Calculated properties

Formula, Symmetry, System, Functional, Remark, Maximum zone-center phonon frequency (no LO-TO splitting) [cm⁻¹], lab value
ordered Hf0.5Ti0.5N, P-3m1, -, SevenNet-0 (machine-learned potential), without LO-TO splitting, 639, -
YRu2P2, I4/mmm, on the lattice of ScRu2P2, r²SCAN, without LO-TO splitting, 493, -
Al2SSe2, Imm2, on the lattice of Ga2SSe2, r²SCAN, without LO-TO splitting, 494, -
NbAu3SeTe3, R3m, -, r²SCAN, without LO-TO splitting, 271, -
β′-Cu4Ti, -, -, r²SCAN, without LO-TO splitting, 277, -
dhcp Pd, P6_3/mmc, -1.6% uniaxial strain along [11-20], HSE12s, without LO-TO splitting, 216, -
ε-InSe, -, -, vdW-DF2, without LO-TO splitting, 195, highest zone-centre phonon = 226 cm⁻¹ (Raman scattering)
francium scandium indium iodide Fr2ScInI6, Fm-3m, -, HSE, without LO-TO splitting, 197, -
InGaP2, R3m, -, PET-OMat-S (machine-learned potential), without LO-TO splitting, 353, "InGaP2 (alloy, F-43m): highest zone-centre phonon = 372 cm⁻¹ (infrared transmission)"
CdRbSbBr3Cl3, P1, +1.6% uniaxial strain along [100], GGA-PBEsol, without LO-TO splitting, 224, -
Be3CdS3Se, Pmm2, +1.5% uniaxial strain along [100], MACE-MPA-0 (machine-learned potential), without LO-TO splitting, 564, -
Zr2Ti2PbSn intermetallic, I4mm, -, GGA-PBEsol, without LO-TO splitting, 276, -
BaAu2BAs, I4mm, -, PET-OMat-S (machine-learned potential), without LO-TO splitting, 652, -
beryllium mercury zinc sulfide BeHgZn2S4, R3m, +0.75% uniaxial strain along [1-100], GGA-PBEsol, without LO-TO splitting, 590, -
Hg3Zn2STe4, Cm, -, GGA-PBEsol, without LO-TO splitting, 287, -
monoclinic As2Se3, -, +2.25% biaxial strain in the (010) plane, rVV10, without LO-TO splitting, 254, -
HgYO6I, P312, -, r2SCAN+D3(BJ), without LO-TO splitting, 723, -
MgYPdAg intermetallic, F-43m, -, SevenNet-l3i5 (machine-learned potential), without LO-TO splitting, 189, -
Zr2HfIn3 intermetallic, P4/mmm, -, GGA-PBEsol, without LO-TO splitting, 192, -
lanthanum nickel aluminum germanide LaNiAl4Ge2, R-3m, "+2% biaxial strain in the (0001) plane, other dimensions held", MACE-MPA-0 (machine-learned potential), without LO-TO splitting, 276, -
titanium cobalt germanide TiCoGe, P-62m, -1.2% uniaxial strain along [11-20], GGA-PBEsol, without LO-TO splitting, 325, -
Bi2S3, P21/c, -, rVV10, doubtful: it relaxed to a cell whose proportions differ from the given one's by over 8%; without LO-TO splitting, 280, -
CaGe4O9, C2, -, MACE-MPA-0 (machine-learned potential), without LO-TO splitting, 827, -
Cd4SnS2Te3, R3m, -, r²SCAN, without LO-TO splitting, 255, -